Simulation summary

Calculations on Sc3V2Si3 (P63/mcm) with DFT (r2SCAN) yield a maximum sphere-projected spin moment of 1.44 μ_B and an altermagnetic stabilisation energy, min E_other − min E_AM of -19 meV per magnetic atom.
Calculations on CdReF6 (R-3) with DFT (r2SCAN) yield a maximum sphere-projected spin moment of 1.49 μ_B.
Calculations on Sr3RuN3 (Cmcm) with DFT (r2SCAN) yield a maximum sphere-projected spin moment of 0.39 μ_B.
Calculations on Cu2MnSiSe4 (#31) with DFT (r2SCAN) yield a maximum sphere-projected spin moment of 4.27 μ_B and an altermagnetic stabilisation energy, min E_other − min E_AM of -4.8 meV per magnetic atom.
Calculations on Na2YNpTe4 (P2/m) with r2SCAN+rVV10 yield a maximum sphere-projected spin moment of 3.84 μ_B.
Calculations on HfMn2 (P63/mmc) with DFT (r2SCAN) yield a maximum sphere-projected spin moment of 3.19 μ_B and an altermagnetic stabilisation energy, min E_other − min E_AM of -79 meV per magnetic atom.
Calculations on BaGd2O4 (#227) with DFT (r2SCAN) yield a maximum sphere-projected spin moment of 6.86 μ_B, a splitting between spin-up and spin-down bands averaged over the top 1 eV of filled states of 0.039 eV, an average spin splitting in the lowest 1 eV of unoccupied states of 0.024 eV and an altermagnetic stabilisation energy, min E_other − min E_AM of 0.0 meV per magnetic atom.
Calculations on BiFeTaO6 (#102) with r2SCAN+U yield a maximum sphere-projected spin moment of 4.02 μ_B and an altermagnetic stabilisation energy, min E_other − min E_AM of -8.1 meV per magnetic atom.
Calculations on orthorhombic lanthanum ferrite with r2SCAN+U yield a maximum sphere-projected spin moment of 3.93 μ_B, a splitting between spin-up and spin-down bands averaged over the top 1 eV of filled states of 0.012 eV, an average spin splitting in the lowest 1 eV of unoccupied states of 0.005 eV and an altermagnetic stabilisation energy, min E_other − min E_AM of 33 meV per magnetic atom. In the lab, LaFeO3 (Pnma) shows an ordered moment of 4.6 μB (for Fe).
With DFT (r2SCAN), we obtain for Fr3TeF8 (#121) a maximum sphere-projected spin moment of 0.17 μ_B.
With DFT (r2SCAN), we obtain for MgCoRhGe (F-43m) a maximum sphere-projected spin moment of 1.26 μ_B.
Calculations on Pb2Mn3(HPO4)2(PO4)2 (#14) with r2SCAN+U yield a maximum sphere-projected spin moment of 4.28 μ_B, a splitting between spin-up and spin-down bands averaged over the top 1 eV of filled states of 0.006 eV, an average spin splitting in the lowest 1 eV of unoccupied states of 0.013 eV and an altermagnetic stabilisation energy, min E_other − min E_AM of 0.0 meV per magnetic atom.
With DFT (r2SCAN), we obtain for Ti8Co2PdSb4 (#121) a maximum sphere-projected spin moment of 0.34 μ_B and an altermagnetic stabilisation energy, min E_other − min E_AM of -2.9 meV per magnetic atom.
Calculations on Ni5Te (#189) with DFT (r2SCAN) yield a maximum sphere-projected spin moment of 0.42 μ_B.
With DFT (r2SCAN), we obtain for Ti2Sb (#139) a maximum sphere-projected spin moment of 0.34 μ_B.
Calculations on KMnF3 (I4/mcm) with r2SCAN+U yield a maximum sphere-projected spin moment of 4.24 μ_B, a splitting between spin-up and spin-down bands averaged over the top 1 eV of filled states of 0.001 eV, an average spin splitting in the lowest 1 eV of unoccupied states of 0.002 eV and an altermagnetic stabilisation energy, min E_other − min E_AM of 9.3 meV per magnetic atom. In the lab, KMnF3 (Pnma) shows an ordered moment of 4.8 μB (for Mn, 10 K, neutron powder diffraction).
Calculations on CsPu2Cl11 (#72) with r2SCAN+U yield a maximum sphere-projected spin moment of 3.28 μ_B and an altermagnetic stabilisation energy, min E_other − min E_AM of -6.0 meV per magnetic atom.
With r2SCAN+U, we obtain for Bi2MnRuO8 (Cmmm) a maximum sphere-projected spin moment of 3.56 μ_B.
Calculations on KGdMo2O8 (P-1) with DFT (r2SCAN) yield a maximum sphere-projected spin moment of 6.87 μ_B.
Calculations on CaMn3Cl8 (#166) with r2SCAN+U+rVV10 yield a maximum sphere-projected spin moment of 4.51 μ_B.
With DFT (r2SCAN), we obtain for Co2CrS4 (#74) a maximum sphere-projected spin moment of 2.64 μ_B and an altermagnetic stabilisation energy, min E_other − min E_AM of -11 meV per magnetic atom.
Calculations on Nb3Se4 (#12) with DFT (r2SCAN) yield a maximum sphere-projected spin moment of 1.08 μ_B.
With DFT (r2SCAN), we obtain for Ti6NbZn5 (#65) a maximum sphere-projected spin moment of 0.35 μ_B.
With DFT (r2SCAN), we obtain for YCoGa (#12) a maximum sphere-projected spin moment of 1.32 μ_B.
Calculations on Sc2CoZn16 (#160) with DFT (r2SCAN) yield a maximum sphere-projected spin moment of 1.67 μ_B.
Calculations on C15 LaRu2 (Fd-3m) with DFT (r2SCAN) yield a maximum sphere-projected spin moment of 0.58 μ_B.
Calculations on Rb3AgF7 (P4/mbm) with DFT (r2SCAN) yield a maximum sphere-projected spin moment of 0.40 μ_B and an altermagnetic stabilisation energy, min E_other − min E_AM of -0.7 meV per magnetic atom.
Calculations on VMnB2 (#62) with DFT (r2SCAN) yield a maximum sphere-projected spin moment of 1.65 μ_B and an altermagnetic stabilisation energy, min E_other − min E_AM of -1.0 meV per magnetic atom.
With DFT (r2SCAN), we obtain for NaAg2AcF8 (#97) a maximum sphere-projected spin moment of 0.58 μ_B and an altermagnetic stabilisation energy, min E_other − min E_AM of -2.7 meV per magnetic atom.
Calculations on double perovskite NaLa2RuO6 with DFT (r2SCAN) yield a maximum sphere-projected spin moment of 1.58 μ_B, a splitting between spin-up and spin-down bands averaged over the top 1 eV of filled states of 0.019 eV, an average spin splitting in the lowest 1 eV of unoccupied states of 0.009 eV and an altermagnetic stabilisation energy, min E_other − min E_AM of -0.1 meV per magnetic atom. As measured, it has an ordered moment of 1.87 μB (monoclinic double perovskite, for Ru, 4 K, neutron powder diffraction).
Calculations on HgNp2Br6 (#162) with r2SCAN+rVV10 yield a maximum sphere-projected spin moment of 3.74 μ_B.
Calculations on CePt3Al5 (#62) with DFT (r2SCAN) yield a maximum sphere-projected spin moment of 0.92 μ_B and an altermagnetic stabilisation energy, min E_other − min E_AM of -3.9 meV per magnetic atom.